First-principles data

Calculations on Ag3BO3 (space group No. 167) with r2SCAN+rVV10 yield a formation energy of -1.04 eV/atom.
Calculations on Sr4V4O11 (space group No. 166) with r2SCAN yield a formation energy of -2.95 eV/atom.
Calculations on CuHgMn2O6 (space group No. 12) with r2SCANh yield a formation energy of -1.36 eV/atom.
Calculations on Sc4NiRh (space group No. 97) with r2SCAN yield a formation energy of -0.49 eV/atom.
With r2SCAN, we obtain for YHfSn (space group I4/mmm) a formation energy of -0.60 eV/atom.
Calculations on Ca2Pd3Bi4 (space group I4/mmm) with PBEsol yield a formation energy of -0.57 eV/atom.
With r2SCAN, we obtain for Cu5ZnP (space group No. 123) a formation energy of -0.06 eV/atom.
Calculations on V5Mn4Ru (space group No. 123) (no spin) with r2SCAN yield a formation energy of -0.18 eV/atom.
Calculations on Mg7Al22O40 (space group Cm) with r2SCAN yield a formation energy of -3.23 eV/atom.
With r2SCAN, we obtain for CaAs3 (space group No. 2) a formation energy of -0.68 eV/atom.
With r2SCAN+rVV10, we obtain for Tl2HgSnSe4 (space group No. 121) a formation energy of -0.44 eV/atom.
With r2SCAN, we obtain for Mg2Pd6P (space group No. 71) a formation energy of -0.61 eV/atom.
With r2SCAN, we obtain for NaMgBO3 (space group No. 194) a formation energy of -2.61 eV/atom.
Calculations on Ag2IrO4 (space group C2/m) with r2SCAN yield a formation energy of -0.50 eV/atom.
Calculations on LaPd2Sb2 (space group No. 129) with r2SCAN yield a formation energy of -0.95 eV/atom.
With optB86b-vdW, we obtain for Rh2IrTe6 (space group C2/m) a formation energy of -0.35 eV/atom.
With r2SCAN, we obtain for CuInAl4S8 (space group No. 160) a formation energy of -1.06 eV/atom.
With optB86b-vdW, we obtain for PbBi4Te7 (space group P-3m1) a formation energy of -0.25 eV/atom. Measurements on it find a formation enthalpy of -223 kJ/mol, or -0.193 eV/atom.
With r2SCAN+rVV10, we obtain for MgB4 (space group Pnma) a formation energy of -0.17 eV/atom. Experiment gives it a formation enthalpy of -105.1 kJ/mol, or -0.2179 eV/atom (298 K).
Calculations on LaSeI (space group No. 166) with r2SCAN yield a formation energy of -2.09 eV/atom.
With r2SCAN+U, we obtain for ScCrO4 (space group No. 65) a formation energy of -2.52 eV/atom.
With r2SCAN+U, we obtain for CaMgO2 (space group No. 166) a formation energy of -3.08 eV/atom.
With HSEsol, we obtain for orthorhombic SrCeO3 a formation energy of -3.31 eV/atom. Experiment gives SrCeO3 (Pnma) a formation enthalpy of -1687 kJ/mol (298.15 K, solution calorimetry in HCl + KI).
Calculations on BaHoAgSe3 (space group No. 63) with r2SCAN+rVV10 yield a formation energy of -1.81 eV/atom.